According to our DFT code (r2SCAN), Be-doped GaSb (10^19 cm⁻³) grown at 500 °C with an anion share of 0.6 has a log10 of the holes per cm³ of 19.00, an acceptor level of 0.00997 eV and a supersaturation of -0.476 eV.

According to DFT (r2SCAN), rhombohedral LiCuTa₂S₄ (R-3m, #166) has a net moment of 0.00 μB per atom.

According to DFT (r2SCAN), orthorhombic UAl₄ (Cmmm, #65) has a volume of 18.8 Å³ per atom.

At the hybrid DFT (HSE06) level, wurtzite CuI (P63mc) shows a calculated least direct gap of 2.71 eV and a calculated band gap with spin-orbit coupling of 2.48 eV. As measured, CuI (F-43m) has a band gap of 3.1 eV (approximate value) and a band gap of 3.12 eV.

According to DFT (r2SCAN), the (210) surface of cubic RbPaO₃ (Pm-3m, #221) has a surface energy of 1.12 J/m².

According to r2SCAN+rVV10, orthorhombic BaSiN₂ (Cmce, #64) has an energy of formation of -1.45 eV per atom.

According to DFT (PBE), the (110) surface of La2ThN3 (I4/mmm) has a work function of 1.58 eV.

According to r2SCAN+rVV10, monoclinic TlBiO₂ (C2/c, #15) has a density of 9.05 g/cm³ and a cohesive energy of 3.73 eV/atom.

According to r2SCAN+rVV10, orthorhombic SrCu₂SiSe₄ (Ama2, #40) has an energy of formation of -0.88 eV per atom.

According to r2SCAN+rVV10, the (01-11) surface of BaMg2Bi2 (P-3m1) has an ionization potential of 3.84 eV.

At the DFT (r2SCAN) level, trigonal Sr₂AlNbO₆ (P-3m1, #164) shows a density of 5.31 g/cm³, an energy above competing phases of 54 meV/atom and a cohesive energy of 6.31 eV/atom.

At the DFT (PBEsol) level, orthorhombic SrBe₂Si₂O₇ (Pmn2₁, #31) shows a net moment of 0.00 μB per atom.

At the DFT (r2SCAN) level, tetragonal AcPd₂Si₂ (I4/mmm, #139) shows a volume of 19.3 Å³ per atom.

At the DFT (r2SCAN) level, cubic perovskite RbCaH₃ shows a net moment of 0.00 μB per atom.

At the r2SCAN+rVV10 level, the (10-11) surface of hexagonal KCoS₂ (P6₃/mmc, #194) (no spin) (remark: perhaps lowered by a distortion) shows a surface energy of 0.72 J/m².

At the DFT (PBE) level, the (001) surface of tetragonal Ba₂TaMo₃P₄ (P4₂/mcm, #132) shows a work function of 1.57 eV.

At the DFT (PBE) level, copper alloyed with 0.1% zirconium and having 140 nm grains with Σ5(310) boundaries shows an activation energy of the metal in the covered boundary of 1.36 eV and a segregation energy of -1.80 eV.

According to a hybrid's calculation of manganese's light (HSE06 ΔSCF on r2SCAN+U's structure, scaled to measurement), rhombohedral CaZr(BO₃)₂ (R-3, #148) has an energy of Mn²⁺'s emission of 2.31 eV.

According to DFT (r2SCAN), the (10-1) surface of monoclinic RaBaPt₂P₂ (P2₁, #4) has a surface energy of 0.68 J/m².

According to DFT (r2SCAN), NbO-type WN has a bulk modulus of 374 GPa. Measurements on WN (P-6m2) find a bulk modulus of 342 GPa (powder, hydrostatic volume compression).

According to r2SCAN+rVV10, orthorhombic BaSr₂Pt₃ (Cmcm, #63) has a density of 8.87 g/cm³, an energy above competing phases of 3 meV/atom, a cohesive energy of 4.93 eV/atom and a states at Fermi level of 0.28 per eV per atom.

According to r2SCAN+rVV10, trigonal Ac₃Th₆C₇ (P-3m1, #164) has a largest atomic moment of 0.19 μB, a magnetisation of 0.03 T and a size of the spin polarisation at Fermi level of 0.0 %.

At the hybrid DFT (HSE06) level, hexagonal Cs₃Sc₂I₉ (P6₃/mmc, #194) shows a calculated band gap of 2.99 eV.

According to hybrid DFT (HSE06), trigonal Y₂O₂Se (P-3m1, #164) has a calculated band gap of 3.20 eV.

According to DD-RSH-CAM with spin-orbit coupling, monoclinic Zn₂HfTiN₄ (Pm, #6) has a calculated excess of the least direct gap over the band gap by DD-RSH-CAM of 0.13 eV.

According to VASP (PBEsol), Cu2O, doped with 10^18 cm⁻³ N, grown at 1100 °C with anion share 1 and 10^−2 bar of hydrogen, annealed at 400 °C (remark: hydrogen from H2 or its compound with the anion, whichever gives it the lower chemical potential) has an acceptor level of 0.145 eV and a supersaturation of 0.376 eV.

At the DFT (r2SCAN) level, orthorhombic MoNiB (Pnma, #62) shows a density of 8.98 g/cm³, an energy above competing phases of 15 meV/atom, a cohesive energy of 5.90 eV/atom and a states at Fermi level of 0.59 per eV per atom.

According to r2SCAN+rVV10, trigonal MgZn₂F₆ (P-31m, #162) has a mean electron mass of 0.51 electron masses.

According to DFT (r2SCAN), monoclinic CaHPO₄ (Cc, #9) has a density of 2.99 g/cm³. In the lab, CaHPO4 (triclinic, P-1) shows a density of 2.92 g/cm³.

At the hybrid DFT (HSE06) level, CsBaBr3 (R3c) shows a calculated least direct gap of 5.64 eV.

According to PET-MAD (on structures that it relaxed, not DFT), the (0001) surface of hexagonal AlB₂ (P6/mmm, #191) has a barrier to splitting gaseous H2 by a learned potential, which relaxed the structures of 0.37 eV.

According to VASP (PBEsol with hybrid band edges), Ge, doped with 10^15.4 cm⁻³ Ga, grown at 700 °C has a log10 of the holes per cm³ of 15.40 and a supersaturation of -1.53 eV.